Calculated properties

ordered In0.75Ga0.25As0.25Sb0.75 in No. 160 by BLYP => volume 35.5 Å^3/atom
tetragonal copper nitroprusside (FeCuC5N6O), biaxially strained by +2.4% in the (001) plane by SevenNet-l3i5+D3(BJ) (machine-learned potential) (remark: doubtful: it relaxed to a cell whose proportions differ from the given one's by over 8%; without LO-TO splitting) => highest Γ-point phonon frequency 2246 cm-1
Ba2Cr2OSe2F2 in No. 139 by PBEsol (remark: not the ground state) => isotropic aggregate V_S 2.356 km s⁻¹, θ_D from elastic constants 295.8 K
YRh3Ga2 in No. 191 by PBEsol => C44 85.67 GPa, Drude plasma energy ħω_p averaged over directions 4.861 eV, unscreened plasma energy in the basal plane 2.980 eV, unscreened plasma frequency along c 7.290 eV, directionally averaged resistivity–mean free path product 13.01 10⁻¹⁶ Ω m², resistivity–mean free path product in the basal plane 25.26 10⁻¹⁶ Ω m²
La2Pt4ZnAg3 in No. 21, biaxially strained by -2% in the (100) plane by r²SCAN => lowest Γ-point phonon frequency excluding acoustic modes (imaginary reported as negative) 39.12 cm-1
ordered Cd0.8Mg0.2S0.6Te0.4 in No. 160 by SevenNet-0+D3(BJ) (machine-learned potential) => lowest Γ-point phonon frequency excluding acoustic modes (imaginary reported as negative) 17.88 cm-1
cobalt distannide in No. 225 by HSE06 => lowest Γ-point phonon frequency excluding acoustic modes (imaginary reported as negative) 149.8 cm-1
Y2Pt6B in No. 225 by PBEsol => DOS within ~0.2 eV of E_F 0.638 states/eV per atom
6R-PbI2 in R-3m by LDA => volume 39.5 Å^3/atom [expt.: volume 41.84 Å³/atom (diffraction)]
ScPtCoIn in F-43m by r²SCAN => calculated energy band gap 0.00 eV
Ga2AlAs3 in No. 156, P = 1 GPa by r²SCAN => relative change in volume ΔV/V_0 -1.284 %
Ba2OsBiO6 in R-3, +1.5% uniaxial strain along [1-100], other dimensions held by HSE06 (remark: not the ground state) => lowest Γ-point phonon frequency excluding acoustic modes (imaginary reported as negative) 43.20 cm-1